Calculated properties

Q: What does GGA-PBEsol give for monoclinic MgSnGe₂N₄ in No. 8?
A: The V/N is 13 Å³ per atom.

Task: estimate the PET-OMat-S (machine-learned potential) result for rutile-type tantalum(IV) oxide.
Answer: V/N 12 Å³ per atom
In experiments on TaO2 (I41/a), the volume is 11.31 Å³/atom (diffraction).